First-principles data

## c-BN, at 2 GPa
DFT-PBEsol results
Poisson's ratio ν<sub>H</sub> in the Hill approximation: 0.126
longitudinal wave velocity of the polycrystalline aggregate: 16.10 km/s
polycrystalline transverse sound velocity: 10.54 km/s
Debye temperature Θ<sub>D</sub> from the average sound velocity: 1909 K
measured: BN (F-43m): Poisson's ratio = 0.12 (single crystal, dense-aggregate value from single-crystal elastic constants); BN (cubic, F-43m) at ambient pressure: longitudinal speed of sound = 16365 m/s (polycrystal, sintered single-phase compact); BN (cubic, zinc blende, F-43m) at ambient pressure: Debye temperature = 1730 K; BN (zinc blende, F-43m) at ambient pressure: transverse speed of sound = 11200 m/s (orientational average, inelastic X-ray scattering)

## LuAuSn (No. 216)
DFT-PBEsol results
Poisson's ratio ν<sub>H</sub> in the Hill approximation: 0.289
longitudinal wave velocity of the polycrystalline aggregate: 3.715 km/s
polycrystalline transverse sound velocity: 2.022 km/s
Debye temperature Θ<sub>D</sub> from the average sound velocity: 234.5 K

## Cu (Fm-3m)
DFT-PBEsol results
Poisson's ratio ν<sub>H</sub> in the Hill approximation: 0.340
longitudinal wave velocity of the polycrystalline aggregate: 5.118 km/s
polycrystalline transverse sound velocity: 2.520 km/s
Debye temperature Θ<sub>D</sub> from the average sound velocity: 374.8 K
measured: Poisson's ratio = 0.34 (fcc, 298 K), longitudinal speed of sound = 4.6 km/s (plate (bulk) velocity), transverse speed of sound = 2250 m/s (polycrystal, ultrasonic), Debye temperature = 315 K (fcc, 298 K)

## zinc-blende MgS
DFT-PBEsol results
Poisson's ratio ν<sub>H</sub> in the Hill approximation: 0.359
longitudinal wave velocity of the polycrystalline aggregate: 6.313 km/s
polycrystalline transverse sound velocity: 2.962 km/s
Debye temperature Θ<sub>D</sub> from the average sound velocity: 351.5 K